Computed values

Q: What does r2SCAN give for Ti₂Ag (I4/mmm)?
A: The a is 2.940 angstrom and the c-axis lattice parameter is 11.929 angstrom.
When it is measured, a = 2.96, c = 11.85 Å (MoSi2 type (C11b), converted to the accepted unit cell).

Q: What does BLYP give for K₂CrO₄ (Pnma) (remark: it relaxed far from the starting structure)?
A: The a is 7.990 angstrom, the b is 6.313 angstrom and the c-axis lattice parameter is 10.496 angstrom.
In experiments on K2CrO4 (Pnma), a = 7.663, b = 5.922, c = 10.388 Å (diffraction, on the paper's own axes).